compound & symmetry & system & functional & volume [A^3/atom] & lab value \\
\hline
AuNi$_5$Sn$_6$ & R$\bar{3}$, #148 & - & r2SCAN+rVV10+SOC & 18 & - \\
As$_2$Ni$_2$Sr & I4/mmm, #139 & +3% (100) biaxial strain & MACE-MPA-0 (machine-learned potential) & 19 & - \\
Co$_2$Mo$_2$W & I4mm, #107 & - & HSE06 & 14 & - \\
SSeSn & Cc, #9 & - & PBEsol & 29 & - \\
ordered InP$_{0.5}$As$_{0.5}$ & C2/m, #12 & - & PET-OMAD-S (machine-learned potential) & 27 & - \\
AgKSe & P6$_3$/mmc, #194 & - & r2SCAN & 27 & AgKSe (P4/nmm): volume = 25.84 Å³/atom (diffraction) \\
CuH$_2$Zr$_2$ & I4/mmm, #139 & - & vdW-DF2 & 13 & - \\
InO$_3$Sc & R3c, #161 & - & r2SCAN & 12 & - \\
ordered Sn$_{0.8}$Ge$_{0.2}$Se & R$\bar{3}$m, #166 & - & LDA & 25 & - \\
HfS$_2$ & Pca2$_1$, #29 & - & MACE-MPA-0 (machine-learned potential) & 20 & - \\
Se$_3$Sn & P4/mmm, #123 & - & vdW-DF3-opt1 & 24 & - \\
AcLuS$_3$ & Cmcm, #63 & - & r2SCAN+rVV10 & 24 & - \\
ordered Ga$_{0.5}$Al$_{0.5}$P & P2$_1$/m, #11 & - & GFN1-xTB (tight binding) & 23 & - \\
B$_3$N$_2$P & I$\bar{4}$m2, #119 & +1.5% (110) biaxial strain & PBEsol & 8 & - \\
Pb5S2SeTe2 & C2/m & - & r2SCAN & 30 & - \\
Cl$_3$Cs$_2$Tl & Immm, #71 & +1.5% (001) biaxial strain & PBEsol & 38 & - \\
BeS$_4$Zn$_3$ & P$\bar{4}$3m, #215 & - & PBEsol & 18 & - \\
Ni$_2$Si$_2$Ti & P4/mbm, #127 & - & r2SCAN & 12 & - \\
Ag$_3$Pt & Pm$\bar{3}$m, #221 & +1% (111) biaxial strain & PET-OMAD-S (machine-learned potential) & 16 & - \\
AgCuZn4 & C2/m & - & r2SCAN & 14 & - \\
AlNb$_2$Ta & P4/mmm, #123 & - & r2SCAN+SOC & 17 & - \\
K$_2$Se$_4$TlV & I$\bar{4}$2m, #121 & uniaxially strained by +1% along [001] & r2SCAN & 31 & - \\
6H-CSi & - & under 5 GPa pressure & GFN1-xTB (tight binding) & 11 & CSi (6-layer polytype, P63mc) at ambient pressure: volume = 10.36 Å³/atom (diffraction) \\
Sc$_3$SeTe$_2$ & P$\bar{3}$m1, #164 & uniaxially strained by -1.5% along [0001] & r2SCAN & 24 & - \\
V2SSeTe2 & R3m & - & rVV10 & 23 & - \\
CdRhScZn$_3$ & R3m, #160 & - & r2SCAN & 16 & - \\
Al2PAsO8 & Cmmm & - & LDA & 8 & - \\
Br$_2$FLa & P6$_3$/mmc, #194 & - & HSE06+D3 & 27 & - \\
TiNiCuAl & F-43m & at 4 GPa & rMS-RPBEl & 13 & - \\
AsCaMgSbSr & Cmc2$_1$, #36 & - & LDA & 28 & - \\
Ag$_2$GeHgSe$_2$Te$_2$ & Fmm2, #42 & uniaxially strained by +3% along [100] & r2SCAN+D3(BJ)-ATM & 29 & - \\
NiSi$_2$Sr & R$\bar{3}$m, #166 & - & MACE-MPA-0 (machine-learned potential) & 19 & - \\